DFT results

| crystal | symmetry | case | lab value | method | remark | result |
|---|---|---|---|---|---|---|
| rhombohedral InAlO3 | R32 | neutral In vacancy defect (v_{In}), calculated in a cell of 40 atoms | - | WC | - | net spin moment of the cell 3 μB; largest spin moment on one atom 0.457 μB |
| trigonal ordered Bi2Se0.5S0.5 | P-3m1 | neutral S vacancy defect (v_{S}), calculated in a cell of 36 atoms | - | vdW-DF2 | - | density of states within about 0.4 eV of the Fermi level 0.349 states/eV per atom |
| trigonal TiPtSe2Te2 | P-3m1 | Br-for-Te substitution (Br_{Te}), doped with 25% bromine | - | r²SCAN | - | density of states within about 0.4 eV of the Fermi level 0.608 states/eV per atom; spin polarisation near the Fermi level 20.68 %; net spin moment of the cell 0.596 μB; largest spin moment on one atom 0.314 μB |
| low quartz (SiO2) | - | (0001) face, 5.5 Å thick film | SiO2 (amorphous): electron affinity 0.9 eV (298 K) | GGA-PBEsol | - | electron affinity 4.74 eV |
| trigonal SnGe2Se2Te(11-20) slab | P3m1 | 8.3 Å thick film | - | GGA-PBEsol | doubtful: it includes the strain energy of another functional's geometry | surface energy 0.32 J/m² |
| ordered Sc0.5Al0.5N | - | (110)-oriented slab, ~8 Å slab cut parallel to {100} of the cubic parent structure, with Y occupying the outermost Sc sites | - | LDA | - | calculated smallest direct gap 0.210 eV |
| rhombohedral K2NaAu3Sb2 | R-3m | - | - | GGA-PBE | - | electron effective mass 0.28 electron masses |
| hexagonal Ga3NO3(0001) slab | P6_3/m | 4.7 Å thick film | - | GGA-PBEsol | - | surface energy 1.24 J/m² |
| GaScO3 | C2/m | (100) surface, 12.7 Å film | - | HSE | - | calculated smallest direct gap 5.139 eV |
| cubic SrZrO3 | - | - | SrZrO3 (Pnma): volume 13.79 Å³/atom (diffraction) | LDA+U | - | volume 13.8 Å³ per atom |
| PtCuGaAs | P3m1 | - | - | MACE-MPA-0 (machine-learned potential) | - | lowest optical phonon at the zone centre (negative if imaginary) 67.45 cm⁻¹ |
| orthorhombic In2GaP2As | Imm2 | - | - | GGA-PBE | - | lattice constant a 4.148 Å; lattice constant b 4.165 Å; lattice constant c 17.71 Å; density 4.734 g/cm³; mean distance to the nearest neighbour 2.517 Å; shortest distance between two atoms 2.446 Å |
| monoclinic Co2Pt3Ni | C2/m | - | - | SevenNet-0 (machine-learned potential) | - | formation energy -0.03 eV per atom |
| trigonal TaNbC(11-20) slab | P3m1 | 6.3 Å thick film | - | optB88-vdW | doubtful: it includes the strain energy of another functional's geometry | surface energy 3.46 J/m² |
| orthorhombic MoReS2Te2 | Imm2 | As-for-Te substitution (As_{Te}) (next to 2 Mo and 1 Re), doped with 12.5% arsenic | - | r²SCAN | - | density of states within about 0.4 eV of the Fermi level 0.340 states/eV per atom |
| Fe | - | (001) film, about 9 Å thick | - | GGA-PBE | - | work function 4.69 eV |